{"compound": "LaNi3Si2", "space_group": "P63/mmc", "method": "HSE06", "density of states within about 0.4 eV of the Fermi level [states/eV per atom]": 0.441}
{"compound": "Cu2CdGeSe3S", "space_group": "Cm", "method": "HSE06", "onset of strong absorption (10 per μm) [eV]": 2.045, "reflectance at 589 nm [%]": 30.62, "refractive index at 589 nm": 3.379, "extinction coefficient at 589 nm": 0.552, "refractive index at 193 nm": 2.245, "extinction coefficient at 193 nm": 1.809}
{"compound": "Nb10Si7", "space_group": "P-31m", "method": "r²SCAN", "lattice constant a [Å]": 7.681, "lattice constant c [Å]": 5.315}
{"compound": "Fr2PdBr6", "space_group": "Fm-3m", "method": "HISS", "calculated widest gap near the Fermi level [eV]": 2.159, "calculated gap between filled and empty levels [eV]": 2.159}
{"compound": "Ir2AuZn3", "space_group": "Cmmm", "system": "Zn_Ir⁰ defect, calculated in a cell of 24 atoms", "method": "r²SCAN", "largest shift of a host atom [Å]": 0.092}
{"compound": "Sc6In2N", "space_group": "Fm-3m", "method": "PBEsol", "remark": "without LO-TO splitting", "highest zone-center phonon [cm⁻¹]": 483}
{"compound": "chromium antimony trisulfide", "space_group": "Pnma", "method": "HSE06", "calculated widest gap near the Fermi level [eV]": 1.755, "calculated gap between filled and empty levels [eV]": 1.755, "largest spin moment on one atom [μB]": 2.976, "experiment": "band gap 0.9 eV (resistivity against temperature), ordered moment 2.37 μB (for Cr, neutron powder diffraction)"}
{"compound": "Sn6Ge5Si", "space_group": "P3m1", "system": "Al_Ge defect (site 2 of 5), 1 of 15 replaced", "method": "optPBE-vdW", "density of states within about 0.4 eV of the Fermi level [states/eV per atom]": 0.133}
{"compound": "Magnéli phase Ti5O9", "method": "WC", "density of states within about 0.4 eV of the Fermi level [states/eV per atom]": 0.547, "spin polarisation near the Fermi level [%]": 19.81, "largest spin moment on one atom [μB]": 0.403}
{"compound": "Ag4Al3(11-20) slab", "space_group": "R3m", "system": "film 5.8 angstroms in thickness", "method": "SCAN+rVV10", "work function [eV]": 4.32}
{"compound": "A15 V3Pd", "space_group": "Pm-3n", "system": "Co substituting for V, 1 in 24", "method": "PBEsol", "density of states within about 0.4 eV of the Fermi level [states/eV per atom]": 1.300}
{"compound": "double perovskite MgLa2RhO6(0 1 0) slab", "system": "film 8.4 angstroms in thickness", "method": "r²SCAN", "electron affinity [eV]": 5.03}
{"compound": "Cs5KBi2", "space_group": "P-6m2", "method": "r²SCAN", "calculated gap between filled and empty levels [eV]": 0.113}
{"compound": "Ni3Al8", "space_group": "C2/m", "system": "Au_Ni defect (next to 12 Al), 1 of 9 replaced", "method": "r²SCAN", "lattice constant a [Å]": 8.482, "lattice constant b [Å]": 3.756, "lattice constant c [Å]": 9.887, "mean distance from the doped site to its 12 nearest neighbours [Å]": 2.774, "change in volume per atom [%]": 2.217}
{"compound": "WAl4", "space_group": "Cm", "system": "Sn_W defect (11-fold site), 1 of 6 replaced", "method": "r²SCAN", "density of states within about 0.4 eV of the Fermi level [states/eV per atom]": 0.263}
{"compound": "TaNbMo2", "space_group": "Cmm2", "system": "(010) surface, 6.9 Å film", "method": "HSE06", "work function [eV]": 4.81}
{"compound": "Ag2CdSiS2Se2(1 1 0) slab", "space_group": "Fmm2", "system": "film 11.3 angstroms in thickness", "method": "HSE06", "electron affinity [eV]": 4.66}
{"compound": "TiPt4(1 0 0) slab", "space_group": "Imma", "system": "film 7.9 angstroms in thickness", "method": "PET-OMat-S (machine-learned potential)", "surface energy [J/m²]": 2.02}
{"compound": "Hf2NbS3Te3", "space_group": "P3m1", "system": "Bi_Te defect (site 2 of 3), 1 of 12 replaced", "method": "HSE03", "density of states within about 0.4 eV of the Fermi level [states/eV per atom]": 0.391}
{"compound": "V2CGe(11-20) slab", "space_group": "R3m", "system": "film 5.9 angstroms in thickness", "method": "r²SCAN", "remark": "doubtful: the cells may be in different spin or electronic states, so their differences needn't come from the stated change", "surface energy [J/m²]": 2.54}
{"compound": "Hf2Ti3CN4", "space_group": "I4mm", "method": "r²SCAN", "volume [Å³ per atom]": 10.6}
{"compound": "Pb3Sn2S2Te3(0 1 0) slab", "space_group": "Cm", "system": "film 4.4 angstroms in thickness", "method": "HISS+SOC", "electron affinity [eV]": 3.54}
{"compound": "Cs2Cu2SSe(0 1 0) slab", "space_group": "Amm2", "system": "film 8.0 angstroms in thickness", "method": "HSE12s", "calculated smallest direct gap [eV]": 1.353}
{"compound": "Hf4GaSnN2", "space_group": "P-6m2", "system": "Ga_Hf⁰ defect (site 1 of 2), pure-element reservoirs, 32-atom supercell", "method": "mBEEF", "remark": "doubtful: it includes the strain energy of another functional's geometry", "formation energy [eV]": 3.19}
{"compound": "nickel tantalate", "space_group": "P42/mnm", "system": "In_Ta defect, 1 of 8 replaced", "method": "PBEsol", "substitution energy [eV]": 6.34}
{"compound": "FeCo4Ni7", "space_group": "P-1", "system": "(001) surface, 6.0 Å film", "method": "HSE06", "work function [eV]": 4.41}
{"compound": "Rh3Pt(1 0 0) slab", "space_group": "I4/mmm", "system": "film 3.8 angstroms in thickness", "method": "HSE06", "calculated band gap [eV]": 0.00}
{"compound": "Ti2CoNi2Si10", "space_group": "R-3m", "system": "Ti_Si⁰ defect (next to 1 Ni, 3 Si and 3 Ti), calculated in a cell of 45 atoms", "method": "r²SCAN", "mean outward shift of the defect site's first shell of neighbours [Å]": 0.104, "largest shift of a host atom [Å]": 0.330}
{"compound": "CsMg4As3", "space_group": "P4/mmm", "system": "Va_As⁰ defect (8-fold site), pure-element reservoirs, 32-atom supercell", "method": "r²SCAN", "formation energy [eV]": 4.21}
{"compound": "Ba4SrAu2O8", "space_group": "I4/mmm", "system": "Ba_i⁰ defect, calculated in a cell of 30 atoms", "method": "r2SCAN+D4", "net spin moment of the cell [μB]": 1.951, "largest spin moment on one atom [μB]": 0.436}
{"compound": "HfMoZr4N6", "space_group": "Pm", "method": "HSE06", "transverse speed of sound in a polycrystal [km/s]": 4.281, "elastic Debye temperature [K]": 627.6}
{"compound": "ordered MgSe0.5Te0.5(11-20) slab", "space_group": "R-3m", "system": "film 10.0 angstroms in thickness", "method": "PBEsol", "calculated band gap [eV]": 0.41}